Calculated properties

formula  symmetry  case  method  remark  ω<sub>max</sub>(Γ) [cm-1]  experiment
GaIn<sub>2</sub>As<sub>2</sub>Sb  P3m1  -  PBEsol  without LO-TO splitting  215  -
Al2GeTe  I-42d  +2.25% shear strain between [100] and [001]  r²SCAN  without LO-TO splitting  387  -
WRu<sub>3</sub>  P6<sub>3</sub>/mmc  -  HSE06  without LO-TO splitting  255  -
Sr2Fe2OS2Cl2  I4/mmm  +2% uniaxial strain along [001], other dimensions held  PBEsol  without LO-TO splitting  353  -
LiYS<sub>2</sub>  R-3m  -  r²SCAN  without LO-TO splitting  312  -
rock-salt CaO  Fm-3m  -2% biaxial strain in the (110) plane  rigid-ion Morse (force field)  without LO-TO splitting  460  unstrained CaO (Fm-3m): highest zone-centre phonon = 311 cm⁻¹
B<sub>2</sub>Cl<sub>3</sub>I<sub>3</sub>  Pm  -  HSE06+D3  without LO-TO splitting  946  -
Ag<sub>2</sub>Na<sub>3</sub>H<sub>5</sub>  C2/m  -  HSE06  without LO-TO splitting  1412  -
Rb<sub>4</sub>AlGa<sub>3</sub>Si<sub>2</sub>Ge<sub>2</sub>  Imm2  +1.6% uniaxial strain along [001]  r²SCAN  without LO-TO splitting  429  -
ZrPt<sub>2</sub>S<sub>2</sub>Te<sub>4</sub>  P3m1  +2.25% biaxial strain in the (0001) plane  r²SCAN+rVV10  without LO-TO splitting  285  -
CaZr<sub>2</sub>Ru<sub>2</sub>  I4/mmm  -  r²SCAN  without LO-TO splitting  231  -
Na4ZnAs2  R-3m  -1.6% biaxial strain in the (0001) plane  r²SCAN  without LO-TO splitting  337  -